Simulation summary

According to PBEsol0, SrMgSe<sub>2</sub> (strontium magnesium selenide) (R-3m, rhombohedral) has a calculated lowest direct band-gap energy E<sub>dir</sub> of 3.730 eV.

At the TPSS level, Al<sub>4</sub>CO<sub>4</sub> (Cmc2<sub>1</sub>, orthorhombic) shows a calculated lowest direct band-gap energy E<sub>dir</sub> of 4.180 eV.

According to PBEsol, AgCaCoH<sub>6</sub> (silver calcium cobalt hydride) (F-43m, cubic) has an average ε<sub>∞</sub> of 6.252, a long-wavelength index of refraction (isotropic average) of 2.500 and a birefringence (n<sub>e</sub> − n<sub>o</sub>) of 0.000.

At the HSE06+D3(BJ) level, TiHfS<sub>2</sub>Se<sub>2</sub> (P-3m1, trigonal) (under 6 GPa) shows a lowest zone-center optical phonon frequency (negative if imaginary) of 50.78 cm-1.

According to HISS, Gd<sub>2</sub>O<sub>2</sub>S (P-3m1, trigonal) (cell parameters taken from Er<sub>2</sub>O<sub>2</sub>S) has a maximum local spin moment of 6.848 μ_B. Experimentally, unstrained Gd2O2S (P-3m1) has an ordered moment of 6.78 μB (powder, for Gd, 1.8 K, magnetisation plateau above 12 T).

According to r²SCAN, KZrF5 (Immm) (-0.5% biaxial strain in the (001) plane) has a lowest zone-center optical phonon frequency (negative if imaginary) of 26.65 cm-1, an average ε<sub>∞</sub> of 1.875 and a long-wavelength index of refraction (isotropic average) of 1.369.

According to MS1, InGa<sub>2</sub>P<sub>3</sub> (indium gallium phosphide) (Cmc2<sub>1</sub>, orthorhombic) has a calculated band gap of 1.6 eV.

At the r²SCAN level, W (Im-3m) shows a density of states N(E) averaged over approximately E<sub>F</sub> ± 0.2 eV of 0.399 states/eV per atom, an average v<sub>F</sub> of 8.564 10⁵ m/s, a direction-averaged ω<sub>p</sub> of 7.504 eV and an orientation-averaged ρλ product of 8.898 10⁻¹⁶ Ω m². Experiment gives W (Im-3m) a plasma energy of 6.41 eV (Drude fit by eye to infrared optical constants). Experiment gives W (Im-3m) a product of resistivity and mean free path of 10.1 10⁻¹⁶ Ω m² (film, by Fuchs' model, Fuchs-Sondheimer fit of resistivity against thickness).